Calculations on RuCoSi4 in P4/mmm (at 8 GPa) with DFT-PBE yield a unit-cell parameter a of 3.678 Å, a length of lattice vector c of 5.915 Å, a volumetric mass density of 5.651 g/cm³, a mean NN distance of 2.304 Å, a shortest Ru–X distance (X in the first shell) of 2.449 Å and a largest Ru–ligand distance in the first coordination shell of 2.449 Å. Calculations on wurtzite Si₀.₅Ge₀.₅ (-3% uniaxial strain parallel to [112̄0]) with DFT-PBE yield a unit-cell parameter a of 3.933 Å, a length of lattice vector c of 6.526 Å, a volumetric mass density of 3.901 g/cm³, a mean NN distance of 2.391 Å, a shortest Si–X distance (X in the first shell) of 2.391 Å and a largest Si–ligand distance in the first coordination shell of 2.430 Å. With DFT (LDA), we obtain for CsSc3Au2Te6 in C2/m (+1.5% uniaxial strain along [010]) a unit-cell parameter a of 17.27 Å, a unit-cell parameter b of 4.208 Å, a length of lattice vector c of 10.29 Å, a volumetric mass density of 6.800 g/cm³, a mean NN distance of 2.858 Å and a shortest Sc–X distance (X in the first shell) of 2.810 Å. With PBE+D3(BJ), we obtain for ZrMoS₄ in P6̄m2 (-0.8% uniaxial strain parallel to [0001]) a unit-cell parameter a of 3.337 Å, a length of lattice vector c of 11.92 Å, a volumetric mass density of 4.554 g/cm³, a mean NN distance of 2.483 Å, a shortest Zr–X distance (X in the first shell) of 2.523 Å and a largest Zr–ligand distance in the first coordination shell of 2.523 Å. With DFT-PBEsol, we obtain for Na2NiO2 in P-3m1 a unit-cell parameter a of 3.068 Å, a length of lattice vector c of 8.327 Å, a volumetric mass density of 3.344 g/cm³, a mean NN distance of 2.117 Å and a minimum distance from Ni to any other atom of 2.027 Å. With DFT-PBEsol, we obtain for CoNiSi₄ in I4₁/amd a unit-cell parameter a of 5.340 Å, a length of lattice vector c of 10.63 Å, a volumetric mass density of 5.037 g/cm³ and a mean NN distance of 2.302 Å. Calculations on ordered MgSn₀.₅Si₀.₅N₂ in C2 (under an applied pressure of 12 GPa) with DFT-r2SCAN yield a unit-cell parameter a of 9.847 Å, a unit-cell parameter b of 4.609 Å, a length of lattice vector c of 9.061 Å, a volumetric mass density of 4.589 g/cm³, a mean NN distance of 1.857 Å and a shortest Mg–X distance (X in the first shell) of 2.006 Å. With DFT-PBEsol, we obtain for Nb5Si3 in P63/mcm (-2% biaxial strain in the (11-20) plane) a unit-cell parameter a of 7.423 Å, a length of lattice vector c of 5.117 Å, a volumetric mass density of 7.336 g/cm³, a mean NN distance of 2.567 Å, a shortest Nb–X distance (X in the first shell) of 2.553 Å and a largest Nb–ligand distance in the first coordination shell of 3.266 Å. Experimentally, unstrained Nb5Si3 (hexagonal, P63/mcm) has a = 7.521, c = 5.238 Å (stabilized by carbon, nitrogen and boron) and a density of 7.05 g/cm³ (stabilized by carbon, nitrogen and boron). Calculations on t-Te (-0.8% uniaxial strain parallel to [112̄0]) with DFT-PBEsol yield a unit-cell parameter a of 4.294 Å, a length of lattice vector c of 5.965 Å, a volumetric mass density of 6.708 g/cm³, a mean NN distance of 2.904 Å, a shortest Te–X distance (X in the first shell) of 2.903 Å and a largest Te–ligand distance in the first coordination shell of 2.906 Å. In the lab, unstrained Te (A8 (Se type), hexagonal, P3121) shows a = 4.457, c = 5.927 Å (298 K). In the lab, unstrained Te (trigonal, P3121) shows a density of 6.2 g/cm³. Calculations on sylvanite (AuAgTe₄) (-0.75% uniaxial strain parallel to [010]) with DFT-r2SCAN yield a unit-cell parameter a of 9.031 Å, a unit-cell parameter b of 4.583 Å, a length of lattice vector c of 10.27 Å, a volumetric mass density of 7.692 g/cm³, a mean NN distance of 2.711 Å and a shortest Te–X distance (X in the first shell) of 2.685 Å. In experiments on AuAgTe4 (P2/c), b = 4.478 Å (X-ray structure refinement, on the paper's own axes). In experiments on unstrained AuAgTe4 (sylvanite, P2/c), the density is 8.161 g/cm³ (calculated from cell, X-ray cell). Calculations on ordered Mg₀.₅Cd₀.₅Te in P4/mmm (-1.5% uniaxial strain parallel to [001]) with DFT (LDA) yield a unit-cell parameter a of 4.189 Å, a length of lattice vector c of 5.821 Å, a volumetric mass density of 6.372 g/cm³, a mean NN distance of 2.910 Å, a shortest Mg–X distance (X in the first shell) of 2.910 Å and a largest Mg–ligand distance in the first coordination shell of 2.962 Å. Calculations on Pt₃Fe in P4/mmm with DFT-PBE yield a unit-cell parameter a of 3.921 Å, a length of lattice vector c of 3.878 Å, a volumetric mass density of 17.85 g/cm³ and a mean NN distance of 2.758 Å. In the lab, Pt3Fe (isoferroplatinum, Pm-3m) shows a density of 18.41 g/cm³ (calculated from X-ray cell).